{"formula": "orthorhombic Ni2GeSi", "sg": "Pmn21, #31", "case": "(010) slab, 15.8 Å thick film", "xc": "PBEsol", "calculated bandgap [eV]": 0.00}
{"formula": "clinopyroxene magnesium metagermanate", "case": "(001) slab, 7.6 Å thick film", "xc": "HSE06@PBE", "calculated bandgap [eV]": 3.68, "experiment": "bulk MgGeO3 (Pbca): optical gap = 5.68 eV (polycrystal, 295 K, diffuse reflectance)"}
{"formula": "cubic cadmium(II) selenide", "sg": "F-43m, #216", "xc": "HSE06@PBE", "calculated bandgap [eV]": 1.40, "experiment": "band gap = 1.7 eV (zincblende, 300 K)"}
{"formula": "gallium monophosphide", "case": "(11-20)-cut slab, approx. thickness 8 Å, Sb instead of the outermost P", "xc": "r²SCAN+rVV10", "calculated bandgap [eV]": 1.48}
{"formula": "MgGeP2", "sg": "I-42d", "case": "(110) surface, 8.2 Å film", "xc": "HSE06@PBE", "calculated bandgap [eV]": 1.77, "experiment": "bulk MgGeP2 (sphalerite, F-43m): band gap = 2.0 eV"}
{"formula": "β-trigermanium tetranitride", "sg": "P63/m, #176", "case": "(0001) slab, 6.2 Å thick film", "xc": "PBEsol", "calculated bandgap [eV]": 1.16}
{"formula": "NbRuSb half-Heusler", "xc": "HSE06@PBE", "calculated bandgap [eV]": 1.12}
{"formula": "rhombohedral MoSTe", "sg": "R3m, #160", "case": "two-dimensional structure, layer number N = 1", "xc": "LDA", "calculated bandgap [eV]": 1.21}
{"formula": "orthorhombic GeAsSe", "sg": "Pnna, #52", "case": "two-dimensional structure, layer number N = 1", "xc": "PBE+D3(BJ)", "calculated bandgap [eV]": 1.90}
{"formula": "indium(II) telluride", "case": "(001)-cut slab, thickness ≈ 9 Å", "xc": "AM05", "calculated bandgap [eV]": 0.00}
{"formula": "ZnO", "case": "(10-10) film, about 14 Å thick", "xc": "r2SCAN", "calculated bandgap [eV]": 1.21}
{"formula": "monoclinic SnSi3O8", "sg": "C2/m, #12", "xc": "HSE06@PBE", "calculated bandgap [eV]": 5.37}
{"formula": "orthorhombic Ti2SiSn", "sg": "Pmn21, #31", "case": "(100) slab, 5.7 Å thick film", "xc": "PBE", "calculated bandgap [eV]": 0.00}
{"formula": "In3AlGaAs5", "sg": "Cm", "xc": "PBE0", "calculated bandgap [eV]": 1.56}
{"formula": "tetragonal SnSi2Ge3", "sg": "I-4m2, #119", "case": "(100) slab, hydrogen-terminated film, 4.1 Å thick", "xc": "GLLB-SC", "calculated bandgap [eV]": 2.26}
{"formula": "trigonal MgZn2Te3", "sg": "P3m1, #156", "case": "(11-20) slab, 6.5 Å thick film", "xc": "HSE06@PBE", "calculated bandgap [eV]": 2.45}